{"formula": "CsLiZn2Te3", "sg": "P42/mmc", "xc": "r2SCAN", "electronic contribution to the dielectric constant from r2SCAN": 6.13}
{"formula": "CsSnBi", "sg": "P63mc", "xc": "r2SCAN", "electronic contribution to the dielectric constant from r2SCAN": 14.05}
{"formula": "CsRbMgGeTe4", "sg": "I222", "xc": "r2SCAN", "electronic contribution to the dielectric constant from r2SCAN": 5.76}
{"formula": "CdMoSeO6", "sg": "P21212", "xc": "r2SCAN", "electronic contribution to the dielectric constant from r2SCAN": 4.49}
{"formula": "Mg2Ti3O8", "sg": "Pmn21", "xc": "r2SCAN", "electronic contribution to the dielectric constant from r2SCAN": 4.50}
{"formula": "MgSiO3 post-perovskite", "xc": "r2SCAN", "electronic contribution to the dielectric constant from r2SCAN": 3.18, "measured": "MgSiO3 (Pbca): electronic permittivity = 2.69 (along b, 60 K, polarised infrared reflectance)"}
{"formula": "HfP2S6", "sg": "R3", "xc": "r2SCAN", "electronic contribution to the dielectric constant from r2SCAN": 5.85}
{"formula": "RbZnBrCl2", "sg": "Pnma", "xc": "r2SCAN", "electronic contribution to the dielectric constant from r2SCAN": 2.81}
{"formula": "ordered NaSn0.5Ge0.5Br3", "sg": "R3", "xc": "r2SCAN", "electronic contribution to the dielectric constant from r2SCAN": 3.92}
{"formula": "2H-SiC", "xc": "r2SCAN", "electronic contribution to the dielectric constant from r2SCAN": 6.58, "measured": "electronic permittivity = 6.84 (along c, long-wavelength limit of Cauchy fit to measured indices)"}
{"formula": "BaTeF6", "sg": "P21", "xc": "r2SCAN", "electronic contribution to the dielectric constant from r2SCAN": 2.67}
{"formula": "CuBe2AlTe4", "sg": "I-4", "xc": "r2SCAN", "electronic contribution to the dielectric constant from r2SCAN": 7.62}
{"formula": "Ba(IO3)2", "sg": "Fdd2", "xc": "r2SCAN", "electronic contribution to the dielectric constant from r2SCAN": 3.17}
{"formula": "ScIrS3", "sg": "R-3", "xc": "r2SCAN", "electronic contribution to the dielectric constant from r2SCAN": 12.76}
{"formula": "ordered Ga0.75Al0.25As", "sg": "I-42m", "xc": "r2SCAN", "electronic contribution to the dielectric constant from r2SCAN": 10.43}
{"formula": "Tl2GeS4", "sg": "P21/c", "xc": "r2SCAN", "electronic contribution to the dielectric constant from r2SCAN": 6.49}